Computed values

[PET-OMAD-S (machine-learned potential)] Ru3B (Cmcm, No. 63): atomic volume = 11.5 Å^3/atom
[HSE06] Cs3MgH5 (I4/mcm, No. 140), Bi_{Mg} center, 1/4 substitution (remark: doubtful: it includes the strain energy of another functional's geometry): substitutional energy = 2.93 eV
[PBEsol+U] (001) CoVO4 surface (C2/m, No. 12), 5.9 Å thick (remark: doubtful: it includes the strain energy of another functional's geometry): surface energy γ = 0.80 J/m^2
[PBEsol] Ag4CuIn (P4/mmm, No. 123): DOS within ~0.2 eV of E_F = 0.285 states/eV per atom, Voigt–Reuss–Hill shear modulus = 21.88 GPa, Young's modulus E in the Hill approximation = 61.45 GPa, C11 = 125.9 GPa, C12 = 90.18 GPa, C13 = 103.3 GPa
[r2SCAN+SOC] BaCu2HfSe4 (I222, No. 23): calculated electronic band gap = 1.48 eV
[HSE06] AlGa3P2As2 (P-1, No. 2): mean separation ⟨d⟩ between aluminum and its 4 closest neighbors = 2.444 Å
[r²SCAN] (11-20) InAl2P2Sb surface (P3m1, No. 156), 4.1 Å thick: surface energy γ = 0.45 J/m^2
[PBEsol+U] Na2Te3Mo3O16 (C2, No. 5), neutral V_{O} center (site 3 of 8), supercell size: 24 atoms: total spin moment m_s of the cell = 0.000 μB, largest on-site spin moment = 0.858 μB
[N12] (10-11) La2Al2Se surface (R-3m, No. 166), 14.9 Å thick: DOS within ~0.2 eV of E_F = 0.651 states/eV per atom
[PET-OMat-S (machine-learned potential)] Co2Au10InSn3 (Cm, No. 8) (remark: doubtful: the cell and its end members may not have kept one structure): E_mix (ref. CoAu5In2 and CoAu5Sn2, both Pm) = 14.24 meV per atom
[LDA] Ti2CoNi3Al10 (Amm2, No. 38) (remark: doubtful: it includes the strain energy of another functional's geometry): E_mix (ref. TiNi2Al5 and TiCo2Al5, both I4/mmm) = -1.207 meV per atom
[PBEsol] Pt2ZnGa2 (P4/mbm), (100) surface, 10.4 Å film: surface energy γ = 1.63 J/m^2
[mBEEF] Ge2Bi2STe4 (R3m, No. 160), neutral S_{Te} center (next to 3 Bi), 36-site supercell, all Δμ = 0 relative to the elemental phases (remark: doubtful: it includes the strain energy of another functional's geometry): defect formation energy = -0.13 eV
[HSE06] SiBiTe3, Ge_{Bi} center in a sheet, 1/6 substitution: electron affinity (EA) = 5.40 eV
[HSEsol] (100) Mg2CuInS4 surface (I-42m, No. 121), 11.2 Å thick: ionization potential = 5.80 eV
[r2SCAN+D4] ordered In0.375Ga0.625P (Amm2, No. 38), neutral V_{P} center (site 2 of 5), 32-site supercell, all Δμ = 0 relative to the elemental phases: defect formation energy = 2.94 eV
[PBEsol] AgGa2AsSe2 (I-4m2, No. 119), Sn_{Ga} center, 1/10 substitution: substitutional energy = 1.07 eV
[HSE06] Ti4Al5 (I4/mmm, No. 139): DOS within ~0.4 eV of E_F = 0.573 states/eV per atom
[PBEsol+D3(BJ)] (11-20) Ba2CdZnO2S2 surface (P3m1, No. 156), 6.1 Å thick: electron affinity (EA) = 1.84 eV
[r²SCAN] wollastonite-type CaGeO3, Pt_{Ge} center (site 2 of 3), 1/6 substitution: a-axis length = 7.197 Å, lattice constant b = 7.483 Å, c = 8.152 Å, doped-site bond distance d_avg, averaged over the 4 nearest neighbours = 1.928 Å, relative change in volume per atom = -1.683 %
[HSE12s] ZnTe (P6422, No. 181), Cr_{Zn} center, 1/12 substitution: calculated widest gap in the density of states around E_F = 1.027 eV, calculated E_LUMO − E_HOMO = 1.027 eV, total spin moment m_s of the cell = 4 μB, largest on-site spin moment = 3.814 μB; vs experiment: undoped ZnTe (cubic, F-43m): band gap = 2.28 eV (300 K, direct)
[r²SCAN] FeCoPtNi (I-4m2, No. 119): net magnetic moment μ = 1.51 μ_B/atom; vs experiment: Fe0.25Co0.25Ni0.25Pt0.25 (alloy, Fm-3m): saturation moment per atom = 1.464 μB (magnetization isotherm at 50 K)
[LDA] ordered In0.625Al0.375P (Cm, No. 8), N_{P} center (site 1 of 8), 1/16 substitution: calculated widest gap in the density of states around E_F = 0.359 eV, calculated E_LUMO − E_HOMO = 0.359 eV
[r²SCAN] Co2CuAl3 (P4/mmm, No. 123): C44 = 142.9 GPa, ν_H = 0.242, polycrystalline longitudinal sound velocity = 7.177 km/s, aggregate shear-wave velocity V_S = 4.188 km/s, Debye temperature Θ_D from the average sound velocity = 607.6 K